Computed values

PET-OMat-S (machine-learned potential) predicts that In3Ga2AlP6 in Pmm2, #25 has a bulk modulus of 67 GPa.

PET-OMAD-S (machine-learned potential) gives LiPtIn2 in Fm-3m a formation energy of -0.52 eV per atom.

rVV10 gives Ti4MoIr3 in P4/mmm, #123 a calculated Eg of 0.00 eV.

DFT (r2SCAN) gives MgHf3O4 in Pm-3m, #221 (remark: without LO-TO splitting) a maximum zone-center phonon frequency (no LO-TO splitting) of 383 cm⁻¹.

DFT (r2SCAN) gives Au2SnInSb in P3m1, #156 a volume per atom of 24.5 Å³ per atom.

GW (G0W0 from r2SCAN) predicts that BSe in R-3m, #166 (+1.6% biaxial strain in the (0001) plane, other dimensions held) (remark: doubtful: a control may not isolate what it is meant to, or may not be quite as described) has a calculated Eg of 2.71 eV.

hybrid DFT (HSE06) predicts that Fe7Pd in R-3m, #166 has a calculated Eg of 0.00 eV.

DFT-PBEsol gives rocksalt PbSe a polycrystalline longitudinal sound velocity of 3.337 km s⁻¹, a speed of sound (shear waves, polycrystal) of 1.878 km s⁻¹ and a Debye temperature from elastic wave velocities of 203.7 K. As measured, it has a longitudinal speed of sound of 3220 m/s, or 3.22 km/s (NaCl type), a transverse speed of sound of 1760 m/s (NaCl type) and a Debye temperature of 138 K (cubic, single crystal).

PET-MAD-S 1.6 (machine-learned potential) predicts that AlB2N3 in Cmc21, #36 has a lattice thermal conductivity (κxx + κyy + κzz)/3 at 300 K of 111.8 W m-1 K-1 and an average lattice thermal conductivity of the isotopically pure crystal at 300 K of 116.5 W m-1 K-1.

DFT (r2SCAN) predicts that Fr2CsK3Br6 in C2/m, #12 has a mean nearest-neighbour (NN) distance of francium for a coordination number of 6 of 3.674 Å and a mean nearest-neighbour (NN) distance of cesium for a coordination number of 6 of 3.636 Å.

SCAN predicts that hexagonal WSi2 in P6222, #180 (-0.8% uniaxial strain along [11-20]) has a volume per atom of 13.2 Å³ per atom. When unstrained WSi2 (I4/mmm) is measured, the volume is 13.48 Å³/atom (diffraction).

r2SCAN+D3(BJ) gives As5P3 in P3m1 a formation energy of 0.06 eV per atom.

evGW0@r2SCAN gives Mg2InAl3O8 in R-3m, #166 a calculated Eg of 6.20 eV.

DFT (LDA) gives Ba4PtP in P2/m, #10 (remark: doubtful: it includes the strain energy of another functional's geometry) a formation energy of -0.67 eV per atom.

DFT (r2SCAN) predicts that BeMgCd2Te3Se in Cm, #8 has a total (electronic + ionic) dielectric constant of 9.5.

HISS gives SrPdRuGe2 in I-4m2, #119 (on the lattice of SrNiRuGe2) an average DOS within approximately ±0.2 eV of the Fermi level of 0.207 states/eV per atom.

DFT-PBEsol predicts that InAl2P3 in P3m1, #156 has a frequency of the lowest Γ-point optical mode (negative values denote imaginary frequencies) of 63.13 cm⁻¹, a lattice thermal conductivity (κxx + κyy + κzz)/3 at 300 K of 30.16 W m-1 K-1, a 300 K lattice thermal conductivity (LTC) transverse to the c axis of 36.28 W m-1 K-1, a phonon thermal conductivity along the c-axis at 300 K of 17.92 W m-1 K-1 and an average lattice thermal conductivity of the isotopically pure crystal at 300 K of 30.23 W m-1 K-1.

SCAN predicts that VRu2Zn in P4/mmm has a volume per atom of 13.1 Å³ per atom.

hybrid DFT (HSE06) predicts that Mg2Cd2Hg2TeS5 in C2, #5 (+3% uniaxial strain along [010], other dimensions held) has a frequency of the lowest Γ-point optical mode (negative values denote imaginary frequencies) of 23.92 cm⁻¹.

DFT-PBEsol gives CoAuSn4 in P4/mmm, #123 a bulk modulus of 89 GPa.

AM05 gives Au2Sn in I4/mmm, #139 an average DOS within approximately ±0.2 eV of the Fermi level of 0.281 states/eV per atom.

hybrid DFT (HSE06) predicts that Co2As2O7 in C2/m, #12 (at 15 GPa) (remark: without LO-TO splitting) has a maximum zone-center phonon frequency (no LO-TO splitting) of 1095 cm⁻¹.

hybrid DFT (HSE06) predicts that L10 NiFe in P4/mmm (+1.5% biaxial strain in the (110) plane) (remark: doubtful: it relaxed to a cell whose proportions differ from the given one's by over 8%) has a magnetic moment per atom of 2.06 μ_B/atom. In experiments on unstrained Fe0.5Ni0.5 (alloy, Fm-3m), the saturation moment per atom is 1.65 μB (magnetisation).

HISS predicts that Ca10CuAg in I4/mmm, #139 (-2.4% biaxial strain in the (110) plane) has an average DOS within approximately ±0.4 eV of the Fermi level of 0.760 states/eV per atom, a strain energy of 6.236 meV/atom and a mean in-plane stress σ∥ (positive = tensile) of -1.106 GPa.